First-principles data

* tantalum oxide Ta2O5 (space group Pmmn), (001) biaxial strain, ε = -0.5%: GGA-PBEsol theoretical smallest direct gap 2.919 eV [experiment: unstrained Ta2O5 (Amm2): band gap 4.0 eV (powder, diffuse reflectance)]
* strontium ruthenium tin oxide Sr2RuSnO6 (space group C2/m), uniaxial strain ε = +3% along [001]: SevenNet-l3i5 (machine-learned potential) energy relative to the unstrained cell 6.927 meV/atom, uniaxial stress, positive in tension 5.703 GPa